DFT results

Zr4NiGaN2 (space group P-6m2), +0.75% biaxial strain in the (0001) plane / DFT-PBEsol / average DOS within approximately ±0.2 eV of the Fermi level 0.690 states/eV per atom / ΔE vs. the undeformed cell 1.493 meV per atom / mean in-plane stress (negative in compression) 1.888 GPa
Ti3Sb4 (space group I4/mmm) / DFT (r2SCAN) / E_f -0.4 eV atom⁻¹
rock-salt CaO (space group Fm-3m), -3.6% biaxial strain in the (110) plane / rigid-ion Morse (force field) / V/N 13 Å³/atom; vs lab value: unstrained CaO (Fm-3m): volume = 13.94 Å³/atom (298 K, diffraction)
silver aluminate (space group Pna21), ε_[010] = +1.5%, uniaxial / DFT (r2SCAN) / V/N 13 Å³/atom; vs lab value: unstrained AgAlO2 (Pna21): volume = 12.73 Å³/atom (diffraction)